Simulation summary

PBE run on SrCaZr2O6 (Cmmm) (remark: without LO-TO splitting) finished: highest phonon wavenumber at q = 0 (without LO–TO splitting) = 735 cm-1
r²SCAN run on NaCl-type InSb finished: average volume per atom = 28.2 Å³/atom; vs experiment: InSb (F-43m): volume 34.12 Å³/atom (diffraction)